DFT results

MS2 run on In₂BP₂As [I4̄m2] (remark: doubtful: it includes the strain energy of another functional's geometry) finished: enthalpy of formation = 0.1 eV atom⁻¹
r2SCAN meta-GGA run on KBiSeTe [R3m] (remark: doubtful) finished: hole effective mass mh* harmonically averaged over directions = 1.714 m0
SevenNet-l3i5 (machine-learned potential) run on Na₄Au₂I₅Cl [C2/m] (remark: without LO-TO splitting) finished: highest Γ-point phonon frequency = 170 cm^-1
PET-OMat-S (machine-learned potential) run on Nb2Ti3V4 [P-3m1], +2% biaxial strain in the (0001) plane, other dimensions held finished: strain energy = 11.57 meV/atom, ⟨σ∥⟩ (tension positive) = 5.693 GPa
SCAN run on NaCu₂VSe₄ [P4̄2m] (remark: doubtful) finished: me* = 2.71 m0
DFT (PBEsol) run on YCrRh6 [P4/mmm] finished: enthalpy of formation = -0.3 eV atom⁻¹
PET-OMat-S (machine-learned potential) run on FeTa₂Ga₂ [P4/mbm] finished: elastic tensor component C11 = 193.5 GPa, elastic tensor component C12 = 205.3 GPa, elastic tensor component C13 = 151.3 GPa, elastic tensor component C33 = 203.7 GPa, elastic tensor component C44 = 133.0 GPa
PET-OMAD-S+D3(BJ) (machine-learned potential) run on C₁₂H₁₄Ru [P2₁2₁2₁], under 4.5 GPa pressure finished: V/N = 7 Å3/atom [experiment: C12H14Ru (P212121) at ambient pressure: volume 8.68 Å³/atom (100 K, diffraction)]
PET-OMat-S (machine-learned potential) run on PtNi3 [I4/mmm] finished: elastic tensor component C44 = 114.5 GPa, isotropic Poisson ratio (VRH) = 0.317, polycrystalline longitudinal elastic wave velocity vl = 5.032 km s⁻¹, S-wave velocity of the polycrystalline material = 2.604 km s⁻¹, Debye temperature from elastic constants = 378.0 K
PET-OMAD-S (machine-learned potential) run on Sc₄PAsSb₂ [P2/m] finished: enthalpy of formation = -1.2 eV atom⁻¹
M11 run on ZnY₂GeN₄ [I4̄2m] finished: theoretical bandgap energy = 7.0 eV
RPA@PBEsol run on Mn₂ZnC [R3̄m] (remark: doubtful: it includes the strain energy of another functional's geometry) finished: enthalpy of formation = -0.1 eV atom⁻¹